{"formula": "SiS2 (silicon(IV) sulfide)", "sg": "Pna21", "xc": "DFT-HSE06", "cell volume per atom [A^3/atom]": 22, "observed": "SiS2 (I-42d): volume = 21.34 Å³/atom (diffraction)"}